FeSbAs (space group P21/c) | r²SCAN | largest spin moment within a sphere: 1.98 μB | best other order less best altermagnet: -18 meV per magnetic atom
CaCu2O3 (space group Cmmm) | r2SCAN+U | largest spin moment within a sphere: 0.59 μB; vs expt.: CaCu2O3 (Pmmn): ordered moment = 0.2 μB (for Cu)